## I7Tl (P-1)
r²SCAN+rVV10 results
ΔHf: -0.18 eV per atom

## B2Ga2H2O18P4Rb2 (P1)
r2SCAN meta-GGA results
bulk modulus K: 77 GPa

## dicalcium lead tetraoxide (Ca2PbO4) (Pbam)
r2SCAN meta-GGA results
magnetization M: 0.00 μ_B/atom

## NiAs-type baria (P63/mmc)
r2SCAN meta-GGA results
bulk modulus K: 75 GPa
expt.: BaO (Fm-3m): bulk modulus 72 GPa (powder)

## AgHf14O32Zr (P1)
PBE0 results
cell volume per atom: 11.6 Å³/atom

## CaTi5O11 (Pnma)
r2SCAN meta-GGA results
shear modulus G: 74 GPa
Young's modulus of elasticity: 194 GPa

## InSiTe3 (P-31m)
vdW-DF-cx results
magnetization M: 0.00 μ_B/atom

## Ti3GeO8 (P2/m)
r2SCAN meta-GGA results
bulk modulus K: 237 GPa

## CrMgO4V (Imma)
r²SCAN+U results
ΔHf: -2.65 eV per atom

## LaRuSi3 (I4mm)
DFT (PBEsol) results
shear modulus G: 67 GPa
Young's modulus of elasticity: 170 GPa

## Al3O7SmSr (Cmm2)
HSE06 hybrid DFT results
remark: 4f levels left out
computed Eg: 5.96 eV

## NpPd5Al2 (I4/mmm)
r2SCAN meta-GGA results
largest local moment: 3.63 μ_B
saturation magnetic polarisation Js: 0.00 T
unsigned degree of spin polarisation at EF: 0.00 %
energy change from FM to the most stable non-FM ordering: -120 meV per magnetic atom

## CrPt2 (Cmmm), C interstitial defect (C_i)
r2SCAN meta-GGA results
binding energy of a single interstitial C atom: -2.19 eV
lattice volume expansion due to a single carbon interstitial: 7.3 Å³
C-induced change in net cell magnetic moment (one atom added): 0.95 μ_B

## BiPbSbZn (01-12) (R3m)
r²SCAN+rVV10 results
remark: perhaps lowered by a distortion
surface energy per unit area: 0.48 J m-2

## Cu2AuAsTe4 (I-42m), (111) surface
r²SCAN+rVV10 results
surface energy per unit area: 0.42 J m-2

## Al15GeIr24La8 (Cmm2)
r2SCAN meta-GGA results
cell volume per atom: 17.5 Å³/atom

## AgSb3 (R-3m)
r²SCAN+rVV10 results
cell volume per atom: 25.9 Å³/atom

## Y3CBi (Cmmm)
r2SCAN meta-GGA results
cell volume per atom: 24.3 Å³/atom

## HfTi15N16 (Im-3m)
r2SCAN meta-GGA results
cell volume per atom: 9.6 Å³/atom

## ditantalum boride (Ta2B) (I4/mcm)
r2SCAN meta-GGA results
bulk modulus K: 261 GPa

## Ga15NiO48Si16 (P31m)
r2SCAN meta-GGA results
remark: the magnetic order is undecided
largest local moment: 1.71 μ_B
saturation magnetic polarisation Js: 0.04 T
energy change from FM to the most stable non-FM ordering: 0.0 meV per magnetic atom

## Br4ErK (P2/c)
r²SCAN+rVV10 results
ΔHf: -2.07 eV per atom

## Pd2SeS (P-4m2)
r2SCAN meta-GGA results
shear modulus G: 17 GPa
Young's modulus of elasticity: 48 GPa

## Ag2S5Sr2Zr (C2/m)
r2SCAN meta-GGA results
ρ_calc: 4.73 g/cm³
formation energy with respect to competing phases: 13 meV atom⁻¹
cohesive energy: 4.54 eV per atom

## As16Hg7Rh (P1)
r²SCAN+rVV10 results
bulk modulus K: 34 GPa

## Cd8Ga8AsP7S8 (P1)
r²SCANh results
computed Eg: 2.15 eV

## LaO6SbTi (P312)
r²SCAN (on a learned potential's structures, which DFT didn't relax again where its forces were small, with any size correction from that potential's own relaxations) results
remark: here with no correction for the supercell's size
migration energy Em of Cu_i along the easiest route: 0.546 eV

## PbMoO2 (C2/m)
r2SCAN meta-GGA results
ΔHf: -1.32 eV per atom

## HfN2Ti2 (105) (Immm)
r2SCAN meta-GGA results
surface energy per unit area: 2.20 J m-2

## F48Hf7NbSn8 (I4/mmm)
r²SCAN0 results
remark: the magnetic order is undecided
largest local moment: 0.46 μ_B
saturation magnetic polarisation Js: 0.01 T

## In2Hf4N3 (P-3m1)
r2SCAN meta-GGA results
computed Eg: 0.00 eV

## LuFe2 (P63/mmc)
r2SCAN meta-GGA results
shear modulus G: 32 GPa
Young's modulus of elasticity: 87 GPa